First-principles data

| Compound | Symmetry | Case | Theory | Remark | Result | measured |
|---|---|---|---|---|---|---|
| KHI2 | I4/mcm | +1.5% biaxial strain in the (001) plane | DD-r2SCANH | - | calculated band gap 6.0 eV | - |
| ScCaAgF6 | P3 | - | HSE06 | - | volume per atom 12 A^3/atom | - |
| TlY2CsSe4 | P-6m2 | +1% uniaxial strain along [0001], other dimensions held | r2SCAN | - | static relative permittivity 15 | - |
| Ba5Sb2OTe | P4/mmm | - | LDA | - | volume per atom 36 A^3/atom | - |
| TaSi2 | Cmcm | - | OFR2 | - | volume per atom 15 A^3/atom | TaSi2 (P6422): volume = 14.47 Å³/atom (diffraction) |
| In4Al2As3Sb3 | P3m1 | - | PET-MAD-S 1.6 (machine-learned potential) | - | bulk modulus B 52 GPa | - |
| SnIn5 | Cmmm | - | r2SCAN | - | volume per atom 26 A^3/atom | - |
| LaAgSSe | R-3m | - | MACE-MPA-0 (machine-learned potential) | doubtful: the cell is unstable against strain in DFT | C44 8.10 GPa; isotropic Poisson ratio (VRH) 0.391; speed of sound (longitudinal, polycrystalline) 3.551 km s⁻¹; speed of sound (shear waves, polycrystal) 1.503 km s⁻¹; θD^el 171.6 K | - |